cubic trivanadium silicide / LDA (VWN) / N(E) within ~0.2 eV of EF 1.502 states/eV per atom
zinc-blende Si0.5Ge0.5 (F-43m), (001) in-plane biaxial strain of -2.4%, no out-of-plane cell relaxation / GGA-PBE / elastic strain energy 14.95 meV/atom / average in-plane stress (tensile positive) -4.743 GPa
tetragonal ordered Ge0.5Si0.5C (P-4m2), under uniaxial strain of +1% in the [001] direction / PBEsol on HSE06 bands+SOC (remark: doubtful) / isotropic average of the electron mobility at T = 300 K 1281 cm²/Vs / electron mobility along the stress direction at 300 K 1907 cm²/Vs / average μe perpendicular to the stress direction at T = 300 K 968.0 cm²/Vs / hole mobility at 300 K averaged over x, y and z 382.1 cm²/Vs / hole mobility parallel to the applied stress at 300 K 376.2 cm²/Vs / μp (⊥ stress, avg., 300 K) 385.0 cm²/Vs
La3LuS4 (Pm-3m) / GGA-PBEsol / B0 94 GPa
orthorhombic Sc2GaN3 (Immm) / WC / hole conductivity effective mass (directional harmonic mean) 0.435 m0
HfSiC2 (P-4m2) / GGA-PBEsol / atomic volume 12.9 Å^3/atom
AlB2-type NbB2 (P6/mmm) / PET-OMAD-S (machine-learned potential) / Hill shear modulus 184.2 GPa / E_Hill 444.5 GPa / C11 523.2 GPa / C12 99.27 GPa / C13 175.3 GPa / C33 344.8 GPa; vs measured: Young's modulus = 637.43 GPa (293 K)
Au4BiPb (F-43m) / SevenNet-0 (machine-learned potential) / largest normal-mode wavenumber at the simulation cell's Brillouin-zone center 159.0 cm-1 / excess enthalpy over a mechanical mixture of Fd-3m Au2Pb and Fd-3m Au2Bi -0.015 meV/atom
cubic Y4BiAs3 (Pm-3m) / GGA-PBEsol / ρ 6.436 g/cc / average nearest-neighbor distance 2.942 Å / lattice parameter a 5.884 Å / average distance from As to its 6 nearest neighbors 2.942 Å / average distance from Bi to its 6 nearest neighbors 2.942 Å
SnSiGe2 (P-4m2) / HSE / calculated direct gap Eg,dir 0.704 eV
tetragonal LuBi2O4Cl (P4/mmm) / GGA-PBEsol / softest optical mode frequency at q = 0 (negative if unstable) 57.38 cm-1 / average lattice thermal conductivity at 300 K 5.979 W m⁻¹ K⁻¹ / lattice thermal conductivity perpendicular to the c axis at 300 K 8.387 W m⁻¹ K⁻¹ / phonon thermal conductivity along the c-axis at 300 K 1.163 W m⁻¹ K⁻¹ / κl,avg (300 K, no isotope scattering) 6.000 W m⁻¹ K⁻¹
chalcopyrite silver gallium telluride / LAK / electron band mass 0.09 m0
tetragonal ordered AlP0.5Sb0.5 (P-4m2), uniaxially strained by +1.5% along [001], zero transverse strain / PBE+D3 / calculated direct gap Eg,dir 0.638 eV
rock-salt SrSe (Fm-3m) / GGA-PBEsol (remark: without LO-TO splitting) / highest phonon wavenumber at q = 0 (without LO–TO splitting) 138 cm-1; vs measured: zone-centre TO phonon = 141 cm⁻¹
hcp Cd (P63/mmc), at 3 GPa / PET-OMat-S (machine-learned potential) / softest optical mode frequency at q = 0 (negative if unstable) 68.90 cm-1
trigonal GaBP2 (P3m1), (0001) in-plane biaxial strain of +2%, no out-of-plane cell relaxation / SevenNet-l3i5 (machine-learned potential) / elastic strain energy 7.554 meV/atom / average in-plane stress (tensile positive) 3.580 GPa
B3 zinc oxide, at 3 gigapascals / PBE0@PBE / calculated band-gap energy 3.23 eV; vs measured: ZnO (zinc blende, F-43m) at ambient pressure: band gap = 3.27 eV
rock-salt lithium fluoride / PBEsol0 / calculated direct gap Eg,dir 12.11 eV; vs measured: band gap = 13.6 eV (direct)
tetragonal TiAgAl2 (I-4m2) / EAM (force field) / B0 82 GPa
tetragonal InAl2P2Sb (I-4m2) / GGA-PBEsol / calculated band-gap energy 0.87 eV
tetragonal Ga2AlAs3 (I-4m2) / GGA-PBEsol (remark: doubtful) / phonon thermal conductivity along the c-axis at 300 K 21.94 W m⁻¹ K⁻¹
trigonal LaSi2Ge2 (P-3m1) / WC (remark: doubtful: it includes the strain energy of another functional's geometry) / ΔEf -0.28 eV per atom
rhombohedral ordered Sc0.25In0.5Ga0.25N (R-3m) / GGA-PBEsol / lattice parameter a 3.193 Å / c lattice constant 30.99 Å / ρ 7.289 g/cc / average nearest-neighbor distance 2.225 Å
SnSiO4 (Cmmm) / r²SCAN / electron band mass 0.30 m0
trigonal LuYO3 (P3m1) / GGA-PBEsol / B0 156 GPa
GaBAsSb (R3m), +2.4% biaxial strain in the (0001) plane, other dimensions held / GGA-PBEsol / softest optical mode frequency at q = 0 (negative if unstable) 71.06 cm-1
cubic beryllium telluride (F-43m) / HSE / calculated band-gap energy 2.64 eV; vs measured: band gap = 2.8 eV (indirect)
rhombohedral ordered Sn0.25Si0.75 (R3m) / HSE06@PBE / calculated band-gap energy 0.68 eV
tetragonal calcium carbide / GGA-PBE / atomic volume 16.3 Å^3/atom; vs measured: CaC2 (P-1): volume = 16.32 Å³/atom (diffraction)
blue gold (AuIn2) / GGA-PBEsol / atomic volume 23.3 Å^3/atom; vs measured: volume = 22.91 Å³/atom (diffraction)
zinc-blende gallium phosphide, -1.6% biaxial strain parallel to (001) / AM05 / electron band mass 0.30 m0; vs measured: GaP (F-43m): electron mass = 0.25 m_e (n-type, cyclotron mass, B along [100], pulsed-field cyclotron resonance)
α-aluminum, -1% biaxial strain parallel to (110) / GGA-PBEsol (remark: doubtful: the k-mesh, or the interpolation on it, may be too coarse) / ρ 2.790 g/cc / average nearest-neighbor distance 2.810 Å / shortest center-to-vertex distance in the Al coordination polyhedron 2.810 Å / longest Al–X distance (X = first-shell neighbor) 2.877 Å / out-of-plane strain ε⊥ for the (110) orientation 1.367 %; vs measured: unstrained Al (Fm-3m): density = 2.69 g/cm³ (298 K, pure)